DFT results

DFT-r2SCAN run on trigonal Mg3CdO4 (P3m1), on the lattice of Mg3ZnO4 finished: average nearest-neighbour interatomic distance = 1.931 angstrom, average Cd-site bond length (4 nearest neighbors) = 2.118 angstrom
DFT-HSE06 run on orthorhombic GaAl3N3P (Amm2) finished: computed smallest direct gap = 0.403 eV, direction-averaged hole mass mh (harmonic mean) = 0.335 mₑ
EAM (force field) run on Ti4Al3 (P6/mmm) (remark: doubtful: it relaxed to a cell whose proportions differ from the given one's by over 8%) finished: bulk modulus = 122 GPa
PET-OMAD-S (machine-learned potential) run on hexagonal molybdenum dinitride (P63/mmc), +1.2% uniaxial strain along [11-20] finished: cell volume per atom = 9.4 Å^3/atom
DFT-PBEsol run on La2S3 (Pnma) finished: cell volume per atom = 24.1 Å^3/atom; vs expt.: volume = 25.78 Å³/atom (diffraction)
DFT (LDA) run on orthorhombic ZrTiW (Imma) finished: DOS near EF (about ±0.2 eV) = 1.389 states/eV per atom
DFT-PBEsol run on tetragonal NiCu2 (I4/mmm), -2.4% uniaxial strain along [110], other dimensions held (remark: without LO-TO splitting) finished: highest optical phonon frequency at Γ = 273 cm⁻¹
r2SCAN+rVV10 run on Mg2MnI6 (C2/m) finished: largest single-site spin moment (m_max) = 4.635 μB